Computed values

[PBE] alpha-PbO2-type SnO2: lattice parameter a = 4.794 Å, b-axis lattice constant = 5.830 Å, c = 5.312 Å, volumetric mass density = 6.742 g cm⁻³, mean nearest-neighbour (NN) spacing = 2.066 Å, shortest interatomic contact = 2.066 Å; vs experiment: a = 4.714, b = 5.727, c = 5.214 Å (powder, X-ray diffraction, on the paper's own axes); SnO2 (tetragonal, hexagonal or orthorhombic): density 6.95 g/cm³
[MACE-MPA-0 (machine-learned potential)] CoB [Pnma], (100) surface, 12.7 Å film: surface energy = 2.61 J m-2
[HSE06@PBE] 1T-HfS2 [P-3m1], sheet, 1 layer: CBM depth below vacuum = 4.75 eV
[PBE] In3Sn [Cmmm], Cd substituting for In (next to 10 In and 2 Sn), 1 in 24 (remark: doubtful): density of electronic states g(E) within roughly 0.4 eV on either side of the Fermi level = 0.449 states/eV per atom